First-principles data

As measured, unstrained PuNa3O4 (Fmmm) has a volume of 13.32 Å³/atom (298 K, diffraction). DFT (PBEsol) gives PuNa3O4 [Fmmm, #69] (+1.2% biaxial strain in the (001) plane) a volume of 13.3 Å³ per atom.
SevenNet-l3i5 (machine-learned potential) predicts that Mg4SSe2Te [C222, #21] (P-4m2 order) has a volume of 27.6 Å³ per atom.